| compound | symmetry | method | remark | result | measured |
|---|---|---|---|---|---|
| LaB2N3 | P63/mcm | the RPA on formation and cohesion (on PBEsol's orbitals) | - | RPA formation energy -1.28 eV per atom | - |
| tetragonal PtLaAs | I41md | the RPA on formation and cohesion (on PBEsol's orbitals) | - | RPA formation energy -1.32 eV per atom | - |
| Ti2NiP2 | Pmn21 | the RPA on formation and cohesion (on PBEsol's orbitals) | from hcp Ti | RPA formation energy -1.08 eV per atom | - |
| chalcopyrite AlLiTe2 | - | the RPA on formation and cohesion (on PBEsol's orbitals) | - | RPA formation energy -0.88 eV per atom; E_coh (RPA) 3.12 eV per atom | - |
| hexagonal Ba3Ti3O12B2 | P-62m | the RPA on formation and cohesion (on PBEsol's orbitals) | from hcp Ti | RPA formation energy -3.14 eV per atom | - |
| tetragonal Pb4Pt | P4/nbm | the RPA on formation and cohesion (on PBEsol's orbitals) | - | RPA formation energy -0.14 eV per atom | - |
| orthorhombic AgKO2 | Cmcm | the RPA on formation and cohesion (on PBEsol's orbitals) | - | RPA formation energy -0.73 eV per atom; E_coh (RPA) 2.81 eV per atom | - |
| RbSnAs | P63mc | the RPA on formation and cohesion (on PBEsol's orbitals) | from white Sn | RPA formation energy -0.46 eV per atom | - |
| tetragonal MoB | - | the RPA on formation and cohesion (on PBEsol's orbitals) | - | RPA formation energy -0.52 eV per atom; E_coh (RPA) 6.47 eV per atom | formation enthalpy = -104 kJ/mol (at 298 K) |
| NaTl-type LiCd | Fd-3m | the RPA on formation and cohesion (on PBEsol's orbitals) | - | RPA formation energy -0.24 eV per atom; E_coh (RPA) 1.44 eV per atom | - |
| orthorhombic ZrSr2O4 | Cmce | the RPA on formation and cohesion (on PBEsol's orbitals) | from hcp Zr | RPA formation energy -3.35 eV per atom | - |
| cubic AlPt2Li | Fm-3m | the RPA on formation and cohesion (on PBEsol's orbitals) | - | RPA formation energy -0.94 eV per atom | - |
| tetragonal Au2LaSi2 | I4/mmm | the RPA on formation and cohesion (on PBEsol's orbitals) | - | RPA formation energy -0.64 eV per atom | - |
| monoclinic NbBe2N3 | C2/c | the RPA on formation and cohesion (on PBEsol's orbitals) | - | RPA formation energy -0.97 eV per atom | - |
| CrB-type YSi | - | the RPA on formation and cohesion (on PBEsol's orbitals) | - | RPA formation energy -0.89 eV per atom; E_coh (RPA) 5.07 eV per atom | formation enthalpy = -135 kJ/mol (298 K) |
| tetragonal AlIr4RhSc2B2 | P4/mbm | the RPA on formation and cohesion (on PBEsol's orbitals) | - | RPA formation energy -0.97 eV per atom | - |
| cubic Al2CuNi | Fm-3m | the RPA on formation and cohesion (on PBEsol's orbitals) | - | RPA formation energy -0.42 eV per atom | - |
| NiAs-type PtSb | P63/mmc | the RPA on formation and cohesion (on PBE's orbitals) | - | RPA formation energy -0.41 eV per atom | formation enthalpy = -105 kJ/mol (298.15 K, direct synthesis calorimetry) |
| hexagonal IrB | P-6m2 | the RPA on formation and cohesion (on PBEsol's orbitals) | - | RPA formation energy -0.16 eV per atom | - |
| tetragonal Al2CuTi | P4/mmm | the RPA on formation and cohesion (on PBEsol's orbitals) | from hcp Ti | RPA formation energy -0.38 eV per atom | - |
| rhombohedral NaAsF6 | - | the RPA on formation and cohesion (on PBEsol's orbitals) | from grey As | RPA formation energy -2.50 eV per atom | - |
| cubic NiLi2Ge | F-43m | the RPA on formation and cohesion (on PBEsol's orbitals) | - | RPA formation energy -0.35 eV per atom | - |
| epsilon-InAu3 | - | the RPA on formation and cohesion (on PBEsol's orbitals) | from fcc In | RPA formation energy -0.15 eV per atom | - |
| orthorhombic SnPtCa | Pnma | the RPA on formation and cohesion (on PBEsol's orbitals) | from white Sn | RPA formation energy -0.94 eV per atom | - |